Calculated properties

According to DFT (PBE), HfSiC$_2$ (No. 160) ((0001) biaxial strain, ε = -1.2%) has a calculated min. direct gap of 1.228 eV.

According to revPBE, zinc-blende BP (No. 216) (uniaxial ε_[111] = -3%, ε$_⊥$ = 0) has a strain-induced change in total energy of 14.13 meV/atom and an axial stress under uniaxial loading (tensile positive) of -13.11 GPa.

According to DFT (PBEsol), Nb$_4$CN$_2$ (No. 139) has a frequency of the lowest Γ-point optical mode (negative values denote imaginary frequencies) of 153.7 1/cm, an ab-plane electron-phonon resistivity at 300 K of 32.37 μΩ·cm, a phonon-limited resistivity along the c axis at 300 K of 37.70 μΩ·cm, an e-ph coupling constant of 0.715 and an electronic MFP λ$_e$ (T = 300 K) of 3.604 nm.

At the MS2 level, CuAu-ordered GaAlN2 (P-4m2) shows a m$_h$* (harmonic average over directions) of 0.489 mₑ.

At the RPBE level, CdI2-type PdTe$_2$ ((0001) biaxial strain, ε = +1.2%) shows an average volume per atom of 26 Å³/atom. In experiments on unstrained PdTe2 (P-3m1), the volume is 23.90 Å³/atom (113 K, diffraction).

According to PET-OMAD-S (machine-learned potential), NiRu (No. 123) has a C44 of 176.9 GPa, a Poisson's ratio (Voigt–Reuss–Hill average) of 0.299, a longitudinal sound velocity v$_l$ (polycrystalline) of 6.301 km/s, a polycrystalline transverse sound velocity of 3.376 km/s and a Debye temperature from elastic constants of 491.1 K.

At the DFT (PBEsol) level, cubic YSn$_3$ shows a formation energy from the elements of -0.5 eV atom⁻¹. In experiments on YSn3 (Pm-3m), the formation enthalpy is -209.2 kJ/mol, or -0.5421 eV/atom (calorimetry).

According to DFT (PBEsol), Cu2InGaTe4 (I-4) has a Voigt–Reuss–Hill shear modulus of 23.37 GPa, a VRH-averaged elastic modulus E of 61.14 GPa, an ω$_{max}$(Γ) of the simulation cell of 195.0 1/cm, an energy of mixing ΔE$_{mix}$ (reference states: CuInTe$_2$ and CuGaTe$_2$, both in space group I$\bar{4}$2d) of 3.842 meV/atom, a Poisson's ratio (Voigt–Reuss–Hill average) of 0.308 and a longitudinal sound velocity v$_l$ (polycrystalline) of 3.732 km/s.

At the PBE+rVV10L level, ordered Mg$_{0.5}$Zn$_{0.5}$O (No. 115) shows a m$_h$* (harmonic average over directions) of 0.793 mₑ.

According to PBE0@PBE, rock-salt CaS ((111) biaxial strain, ε = -0.8%) has a calculated energy gap of 4.1 eV. Experimentally, unstrained CaS (NaCl type, Fm-3m) has a band gap of 4.43 eV (single crystal, 2 K, indirect, X conduction band to Gamma valence band).

According to DFT (r2SCAN), WMoGeSi$_3$ (No. 99) has an average volume per atom of 14 Å³/atom.

At the DFT (r2SCAN) level, CuAu-ordered Ga2PAs (P-4m2) (-1% biaxial strain in the (001) plane) shows a strain-induced change in total energy of 1.893 meV/atom and an average in-plane normal stress (+ tensile, − compressive) of -1.416 GPa.

At the DFT (r2SCAN) level, hexagonal MgB$_2$ (under 5 GPa) shows a room-temperature resistivity of 6 μΩ·cm. In the lab, MgB2 (P6/mmm) at ambient pressure shows a resistivity of 14.4 μΩ cm (polycrystal, 300 K, fully dense, minor MgO, four-probe).

At the DFT (r2SCAN) level, rock-salt ZrN (Fm-3m) (at 16 GPa) shows an e-ph coupling constant of 0.752 and an electronic MFP λ$_e$ (T = 300 K) of 5.896 nm. In experiments on ZrN (Fm-3m) at ambient pressure, the electron–phonon coupling constant is 0.67.

At the DFT (PBE) level, LaB$_6$ (No. 221) ((001) biaxial strain, ε = -1.6%) shows an average volume per atom of 10 Å³/atom. Measurements on unstrained LaB6 (Pm-3m) find a volume of 10.26 Å³/atom (diffraction).

At the MACE-MPA-0 (machine-learned potential) level, ordered Sc$_{0.75}$Al$_{0.25}$N (No. 139) ((001) biaxial strain, ε = -1%) shows an average volume per atom of 11 Å³/atom.

At the DFT (PBEsol) level, smithsonite (ZnCO$_3$) shows an average volume per atom of 9 Å³/atom. When it is measured, the volume is 9.39 Å³/atom (diffraction).

At the DFT (PBE) level, Al2TaRu3 (P4/mmm) shows an electronic DOS in a window of about ±0.2 eV centered on the Fermi energy of 0.346 states/eV per atom.

According to DFT (PBE), zinc-blende ZnS ((001) biaxial strain, ε = -1.2%) has a frequency of the lowest Γ-point optical mode (negative values denote imaginary frequencies) of 267.9 1/cm.

According to DFT (r2SCAN), VP2 (P6/mmm) has an average volume per atom of 13 Å³/atom.

At the PET-OMAD-S (machine-learned potential) level, face-centered cubic Sr shows a compression modulus of 12 GPa. Measurements on Sr (Fm-3m) find a bulk modulus of 12.2 GPa (compressibility).

According to DFT (PBE), ZrTiW$_2$N$_4$ (No. 119) has a calculated energy gap of 0.0 eV.

At the HSE06@PBE level, fluorite-type SrCl2 (Fm-3m) (+1% biaxial strain in the (001) plane) shows a calculated min. direct gap of 6.784 eV. In the lab, unstrained SrCl2 (Fm-3m) shows a band gap of 7.5 eV (Cl K and L2).

According to DFT (PBEsol), C15 HfW$_2$ (No. 227) has an average volume per atom of 18 Å³/atom. Experiment gives it a volume of 18.08 Å³/atom (diffraction).